Computed values

Calculations on BSeF (R3m, rhombohedral) with r2SCAN+rVV10 and r2SCAN yield a strongest Raman line of 413 cm-1, a strongest Raman line percent of area of 49, a strongest Raman line efficiency of 390 ×10⁻⁹ per cm per sr, a total Raman efficiency of 800 ×10⁻⁹ per cm per sr and a mean electronic permittivity of 4.46.

Calculations on the rubidium lithium chloride RbLiCl2 (Cmcm, orthorhombic) with r2SCAN+rVV10 and r2SCAN yield a strongest Raman line of 138 cm-1, a strongest Raman line percent of area of 49, a strongest Raman line efficiency of 5.1 ×10⁻⁹ per cm per sr, a total Raman efficiency of 10 ×10⁻⁹ per cm per sr and a mean electronic permittivity of 2.42.

Measurements on BiB3O6 (monoclinic, C2) find an electronic permittivity of 3.3 (single crystal, along c, 300 K, polarized IR reflectivity). Calculations on γ-BiB3O6 with r2SCAN yield a strongest Raman line of 199 cm-1, a strongest Raman line percent of area of 16, a strongest Raman line efficiency of 140 ×10⁻⁹ per cm per sr, a total Raman efficiency of 920 ×10⁻⁹ per cm per sr and a mean electronic permittivity of 4.05.

With r2SCAN, we obtain for CdGeN2 (I-42d, tetragonal) a strongest Raman line of 571 cm-1, a strongest Raman line percent of area of 75, a strongest Raman line efficiency of 290 ×10⁻⁹ per cm per sr, a total Raman efficiency of 390 ×10⁻⁹ per cm per sr and a mean electronic permittivity of 6.28.

Calculations on the lutetium scandium oxide Lu3ScO6 (R-3, rhombohedral) with r2SCAN yield a strongest Raman line of 357 cm-1, a strongest Raman line percent of area of 18, a strongest Raman line efficiency of 45 ×10⁻⁹ per cm per sr, a total Raman efficiency of 250 ×10⁻⁹ per cm per sr and a mean electronic permittivity of 3.94.

With r2SCAN, we obtain for the strontium calcium hafnium oxide SrCaHf2O6 (Pmc21, orthorhombic) a strongest Raman line of 427 cm-1, a strongest Raman line percent of area of 12, a strongest Raman line efficiency of 18 ×10⁻⁹ per cm per sr, a total Raman efficiency of 150 ×10⁻⁹ per cm per sr and a mean electronic permittivity of 4.08.

Experiment gives LaTaO4 (monoclinic P21/c) an electronic permittivity of 4.63 (ceramic, 300 K, infrared reflectivity fit). With r2SCAN, we obtain for LaTaO4 (Cmc21) a strongest Raman line of 384 cm-1, a strongest Raman line percent of area of 12, a strongest Raman line efficiency of 130 ×10⁻⁹ per cm per sr, a total Raman efficiency of 1100 ×10⁻⁹ per cm per sr and a mean electronic permittivity of 4.69.

Calculations on BiCu2GaSe4 (I-42m) with r2SCAN+rVV10 and r2SCAN yield a strongest Raman line of 171 cm-1, a strongest Raman line percent of area of 36, a strongest Raman line efficiency of 9500 ×10⁻⁹ per cm per sr, a total Raman efficiency of 27000 ×10⁻⁹ per cm per sr and a mean electronic permittivity of 10.67.

With r2SCAN, we obtain for wolframite-type GaTaO4 (P2/c) a strongest Raman line of 841 cm-1, a strongest Raman line percent of area of 18, a strongest Raman line efficiency of 120 ×10⁻⁹ per cm per sr, a total Raman efficiency of 670 ×10⁻⁹ per cm per sr and a mean electronic permittivity of 4.63.

Calculations on Ag2Al2TeSe3 (C2) with r2SCAN+rVV10 and r2SCAN yield a strongest Raman line of 170 cm-1, a strongest Raman line percent of area of 46, a strongest Raman line efficiency of 1200 ×10⁻⁹ per cm per sr, a total Raman efficiency of 2500 ×10⁻⁹ per cm per sr and a mean electronic permittivity of 6.52.

Calculations on the barium strontium oxide BaSr4O5 (C2/m, monoclinic) with r2SCAN yield a strongest Raman line of 411 cm-1, a strongest Raman line percent of area of 38, a strongest Raman line efficiency of 6.0 ×10⁻⁹ per cm per sr, a total Raman efficiency of 16 ×10⁻⁹ per cm per sr and a mean electronic permittivity of 3.61.

Calculations on the barium zinc oxide Ba2ZnO3 (C2/c, monoclinic) with r2SCAN yield a strongest Raman line of 257 cm-1, a strongest Raman line percent of area of 9, a strongest Raman line efficiency of 30 ×10⁻⁹ per cm per sr, a total Raman efficiency of 330 ×10⁻⁹ per cm per sr and a mean electronic permittivity of 4.02.

Calculations on Bi2Si3O9 (P63/m, hexagonal) with r2SCAN yield a strongest Raman line of 209 cm-1, a strongest Raman line percent of area of 34, a strongest Raman line efficiency of 230 ×10⁻⁹ per cm per sr, a total Raman efficiency of 670 ×10⁻⁹ per cm per sr and a mean electronic permittivity of 3.39.

With r2SCAN, we obtain for the mercury beryllium selenide HgBeSe2 (I-42d, tetragonal) a strongest Raman line of 50 cm-1, a strongest Raman line percent of area of 51, a strongest Raman line efficiency of 6300 ×10⁻⁹ per cm per sr, a total Raman efficiency of 12000 ×10⁻⁹ per cm per sr and a mean electronic permittivity of 7.88.

Calculations on Na6PbO5 (I4mm) with r2SCAN yield a strongest Raman line of 554 cm-1, a strongest Raman line percent of area of 42, a strongest Raman line efficiency of 200 ×10⁻⁹ per cm per sr, a total Raman efficiency of 480 ×10⁻⁹ per cm per sr and a mean electronic permittivity of 3.31.

With r2SCAN, we obtain for BaZn2(BO3)2 (P212121) a strongest Raman line of 357 cm-1, a strongest Raman line percent of area of 8, a strongest Raman line efficiency of 11 ×10⁻⁹ per cm per sr, a total Raman efficiency of 130 ×10⁻⁹ per cm per sr and a mean electronic permittivity of 3.06.